{"formula": "CuNbO3", "sg": "C2/m", "expt.": "smallest direct gap = 2.09 eV (powder, diffuse reflectance)", "xc": "HSE06", "calculated smallest valence-to-conduction band gap at the same k-point [eV]": 2.437}